With r2SCAN, we obtain for Ni4PdCo [No. 156] (+2.4% strain along the [11-20] axis, no transverse cell relaxation) a net moment of 0.9 μB/atom.
With r2SCAN, we obtain for Ni2VSi2 [No. 139] (lattice fixed to that of TaNi2Si2) a net moment of 0.2 μB/atom.
When Fe3Ge (Pm-3m) is measured, the saturation moment per atom is 1.65 μB (cubic L1_2 (ε1), 0 K). Calculations on Fe3Ge [No. 221] with LAK yield a net moment of 2.0 μB/atom.
With r2SCAN, we obtain for Au2Cr [No. 194] (remark: not the ground state) a net moment of 1.4 μB/atom.
With r²SCAN+rVV10, we obtain for NiPt2Mg [No. 65] (under +6.75% shear between [010] and [100]) a net moment of 0.3 μB/atom.
Calculations on AgNi3Mn2 [No. 123] with WC yield a net moment of 1.4 μB/atom.
Calculations on ScFe2MoN [No. 123] (lattice fixed to that of MoFe2GaN) with PBEsol yield a net moment of 0.1 μB/atom.
Calculations on WFeSr2O6 [No. 225] with PBEsol+SOC yield a net moment of 0.4 μB/atom.
Experiment gives unstrained Co (P63/mmc) a saturation moment per atom of 1.72 μB (single crystal, Magnetization curves down to 2.4 K). With HSE06, we obtain for hcp Co [P63/mmc] (+3% shear strain between [1-100] and [0001]) (remark: doubtful: it relaxed to a cell whose proportions differ from the given one's by over 8%) a net moment of 2.1 μB/atom.
With LDA+SOC, we obtain for CuMn [No. 123] a net moment of 0.0 μB/atom.
With vdW-DF2, we obtain for MoCs2Cl5 [No. 123] (remark: not the ground state) a net moment of 0.4 μB/atom.
Calculations on GaRu3 [No. 225] with LDA yield a net moment of 0.2 μB/atom.
With PBEsol+SOC, we obtain for TiAgAu [I4mm] a net moment of 0.1 μB/atom.
With LDA, we obtain for NbNiTe [No. 156] (lattice fixed to that of NiSbTe) a net moment of 0.0 μB/atom.
With PBEsol0, we obtain for CuAcTeO6 [No. 149] (under +2.4% shear between [11-20] and [0001]) a net moment of 0.2 μB/atom.
With OFR2, we obtain for NiMg2O3 [No. 71] a net moment of 0.0 μB/atom.
Calculations on Fe2AlGe [P4/mmm] with r2SCAN yield a net moment of 0.1 μB/atom.
With LDA, we obtain for OsFrF6 [No. 166] ((10-10) biaxial strain, ε = +2%) a net moment of 0.4 μB/atom.
Calculations on Mn2SrSb2 [No. 164] (+2% (0001) biaxial strain, out-of-plane dimension fixed) with r2SCAN (remark: not the ground state; doubtful: it relaxed to a cell whose proportions differ from the given one's by over 8%) yield a net moment of 2.0 μB/atom.
With r2SCAN, we obtain for Al2MnTe4 [No. 121] (under +1.12% shear between [001] and [110]) a net moment of 0.0 μB/atom.
Calculations on Mn3HgTe4 [P1] (-1.5% uniaxial strain along [010]) with r²SCAN+rVV10 yield a net moment of 0.0 μB/atom.
With LDA, we obtain for V3S4Se2 [No. 156] (lattice fixed to that of Sn3S4Se2) a net moment of 0.4 μB/atom.
Calculations on Re2SSeTe2 [R3m] with HSE06 yield a net moment of 0.3 μB/atom.
Calculations on PbCoFeCr [No. 216] with LDA yield a net moment of 0.8 μB/atom.